{"formula": "Al6As5Sb", "sg": "Cm, No. 8", "xc": "WC", "calculated band gap [eV]": 1.0}
{"formula": "LiH2N", "sg": "I-4, No. 82", "xc": "DFT-LDA", "calculated band gap [eV]": 3.3}
{"formula": "B2 CoFe", "sg": "Pm-3m", "case": "at 12 GPa", "xc": "LDA (VWN)", "calculated band gap [eV]": 0.0, "measured": "CoFe (phase not stated) at ambient pressure: band gap 0 eV (metallic, no gap)"}
{"formula": "BiLiSeTe", "sg": "Pmn21, No. 31", "case": "+3% axial strain in the [001] direction", "xc": "GLLB-SC", "calculated band gap [eV]": 1.9}
{"formula": "hexagonal lanthanum(III) chloride", "case": "at p = 4 GPa", "xc": "r²SCAN", "calculated band gap [eV]": 4.6, "measured": "LaCl3 (P63/m) at ambient pressure: band gap 7.0 eV"}
{"formula": "vanadium(II) iodide", "sg": "P-3m1, No. 164", "xc": "HSEsol", "calculated band gap [eV]": 3.3}
{"formula": "chromium ditelluride", "sg": "Pa-3, No. 205", "case": "magnetic moments reversed on every other (111) plane", "xc": "revPBE", "calculated band gap [eV]": 0.0}
{"formula": "ordered PbZr0.5Ti0.5O3", "sg": "P4/mmm, No. 123", "case": "input structure: Cmmm, No. 65", "xc": "PBEsol0", "remark": "doubtful: the step to a band edge, which was taken from another method's bands, may not hold here", "calculated band gap [eV]": 4.2}